Calculated properties

Within r2SCAN, Bi3YO4Se2 (Amm2) (remark: without LO-TO splitting) is found to have a highest zone-center phonon of 523 cm-1.
Within r2SCAN, lanthanum yttrium oxide (P-3m1) is found to have a lattice constant a of 3.798 Å, a lattice constant c of 11.98 Å, a density of 6.118 g/cm³, a mean distance to the nearest neighbour of 2.350 Å, a shortest distance from O to its first shell of neighbours of 2.260 Å and a longest distance from O to its first shell of neighbours of 3.154 Å.
Within PET-OMat-S (machine-learned potential), PtCo5 (Cmmm) is found to have a volume of 11.7 Å³/atom.
YCaB4 (P6/mmm) was studied in HSEsol+SOC, where its volume equals 12.0 Å³/atom.
Within MS0, AlPtZr (P63/mmc) is found to have a formation energy of -1.07 eV/atom.
potassium telluride (Fm-3m) was studied in r2SCAN-L, where its volume equals 44.8 Å³/atom. In the lab, K2Te (Fm-3m) shows a volume of 45.15 Å³/atom (diffraction).
Within HSE06+D3(BJ), Hf2TiTe6 (P-3m1) (+2% biaxial strain in the (0001) plane) is found to have a volume of 27.6 Å³/atom.
Within r2SCAN, HfCu2Na2Te4 (C2/m) is found to have a mean distance from the Hf site to its 6 nearest neighbours of 2.908 Å.
Within sX-LDA, Pt3Se8 (R-3) is found to have a density of states within about 0.4 eV of the Fermi level of 0.395 states/eV per atom.
NiRu2W (P4/mmm) (same cell size and shape as NbRu2Ni) was studied in MACE-MPA-0 (machine-learned potential), where its lowest optical phonon at the zone centre (negative if imaginary) equals 91.14 cm⁻¹.
Within vdW-DF, La2CuZn (R3m) is found to have a formation energy of -0.19 eV/atom.
tungsten (Pm-3n) (+1% [110] uniaxial strain) was studied in MACE-MPA-0 (machine-learned potential), where its lowest optical phonon at the zone centre (negative if imaginary) equals 70.39 cm⁻¹.
BTaO4 (F-43m) was studied in vdW-DF3-opt1, where its calculated smallest direct gap equals 4.701 eV.
TlPbKBr6 (P312) was studied in LDA (remark: without LO-TO splitting), where its highest zone-center phonon equals 153 cm-1.
Within r2SCAN, TaBaO3 (Pm-3m) (same cell size and shape as BaScO3) is found to have an electron-phonon coupling constant λ of 0.272 and an electrons' mean free path at 300 K of 11.04 nm.
Within PBEsol, CoNi3Cu2In2 (Fmmm) is found to have a formation energy of 0.01 eV/atom.
KSrRhF6 (P312) was studied in PBEsol, where its shear modulus (Hill average) equals 19.07 GPa, its Young's modulus (Hill average) equals 51.26 GPa, its elastic constant C11 equals 82.79 GPa, its elastic constant C12 equals 51.86 GPa and its elastic constant C13 equals 45.10 GPa.
Bi3InSe6 (R3m) was studied in r2SCAN+D3(BJ)+SOC, where its volume equals 27.9 Å³/atom.
Within PBEsol, AlRbSi (P63/mmc) is found to have a shear modulus (Hill average) of 23.04 GPa, a Young's modulus (Hill average) of 56.26 GPa, an elastic constant C11 of 103.0 GPa, an elastic constant C12 of 32.05 GPa and an elastic constant C13 of 5.33 GPa.
ordered ZnS0.8Se0.2 (R3m) was studied in LDA, where its formation energy equals -0.89 eV/atom.
bismuth oxyselenide (I4/mmm) (+1.5% [001] uniaxial strain) was studied in DD-RSH-CAM, where its calculated band gap equals 1.16 eV.
Within evGW0@PBEsol, ZnTe (P6422) is found to have a calculated band gap of 1.20 eV. Experiment gives ZnTe (sphalerite, F-43m) a band gap of 2.25 eV (at Γ).
Within r2SCANh, InGeSbSe4 (R3m) (+2.25% shear strain between [11-20] and [0001]) is found to have a calculated band gap of 0.32 eV.
Within HSE06, AlAgPdPt (P4mm) is found to have a density of states within about 0.2 eV of the Fermi level of 0.212 states/eV per atom and a mean Fermi velocity of 11.89 10⁵ m/s.